C12H28NiP2Se4 (P21/c): theory against experiment

### Volume
| source | value | notes |
|---|---|---|
| r2SCAN+rVV10 | 10.48 Å³/atom | calculated |
| rVV10 | 10.55 Å³/atom | calculated |
| expt. | 10.85 Å³/atom | 100 K, diffraction |